We ran revPBE on cubic lithium hydride in Fm-3m, no. 225 and found that its high-frequency dielectric constant is 4.18. Experiment gives LiH (Fm-3m) an electronic permittivity of 3.6 (table mostly at 300 K).

When CsCl-type thallium chloride is calculated with DFT-PBEsol, the stiffness matrix element C33 is 47.7 GPa, the stiffness matrix element C44 is 10.7 GPa and the stiffness matrix element C66 is 10.7 GPa. Experiment gives it a C44 of 7.6 GPa (single crystal).

When zinc blende boron arsenide is calculated with RPBE, the calculated VBM–CBM gap is 1.3 eV. Experimentally, it has a band gap of 1.82 eV (zincblende).

We ran optB88-vdW on cubic Laves phase Co2Sc and found that its V/N is 13 Å³ per atom. In experiments on it, the volume is 13.63 Å³/atom (diffraction).

When monoclinic Nb2Rb3AsSe11 in Cc, no. 9 is calculated with HSE06+D3, the V/N is 27 Å³ per atom. In the lab, it shows a volume of 29.12 Å³/atom (diffraction).

When rhombohedral gallium fluoride is calculated with r2SCAN+D3, the V/N is 11 Å³ per atom. Experiment gives it a volume of 11.77 Å³/atom (293 K, diffraction).

We ran PBE0 on CdCl2-type nickel iodide in R-3m, no. 166 (remark: in its own antiferromagnetic order) and found that its total magnetic moment per atom is 0.0 μB/atom.

We ran r2SCAN0 on L21 GaVNi2 and found that its unit-cell parameter a is 5.860 Å. Measurements on it find a = 5.806 Å (diffraction).

We ran HSEsol on spinel cadmium chromium selenide and found that its V/N is 22 Å³ per atom. Measurements on it find a volume of 22.12 Å³/atom (diffraction).

We ran r2SCAN0 on orthorhombic ytterbium(II) chloride in Pbca, no. 61 and found that its V/N is 25 Å³ per atom. In experiments on YbCl2 (Pbca), the volume is 25.61 Å³/atom (diffraction).

When delafossite copper indium oxide is calculated with DFT-PBEsol, the formation energy per atom is -1.2 eV/atom.

We ran HSEsol on monoclinic BiRbGeS4 in P21/c, no. 14 and found that its V/N is 27 Å³ per atom. In experiments on it, the volume is 27.41 Å³/atom (153 K, diffraction).

When orthorhombic VPbO3Cl in Pnma, no. 62 is calculated with DFT-PBE, the formation energy per atom is -1.9 eV/atom.

We ran AM05 on rock salt barium oxide and found that its aggregate shear modulus is 36.5 GPa, its orientation-averaged Young's modulus is 93.9 GPa, its aggregate Poisson's ratio is 0.287, its stiffness matrix element C11 is 125 GPa, its stiffness matrix element C12 is 47.8 GPa and its stiffness matrix element C13 is 47.8 GPa. In experiments on it, the shear modulus is 36.7 GPa (rock salt, 280 K, adiabatic, Hill average of single-crystal constants, ultrasonic pulse), the Poisson's ratio is 0.297 (isotropic average of measured elastic constants), the C11 is 125.7 GPa (single crystal, 293 K, ultrasonic) and the C12 is 48.1 GPa (single crystal, 293 K, ultrasonic).

When monoclinic SnTl2S3 in C2/m, no. 12 (r2SCAN+rVV10 optimized structure) is calculated with QSGW with the vertex, the calculated VBM–CBM gap is 2.0 eV. Measurements on SnTl2S3 (C2/m) find a band gap of 1.44 eV (indirect).

We ran r2SCANh on cubic silver molybdate in Fd-3m, no. 227 (remark: of the electrons alone, at long wavelengths) and found that its refractive index is 2.10 and its birefringence is 0.000.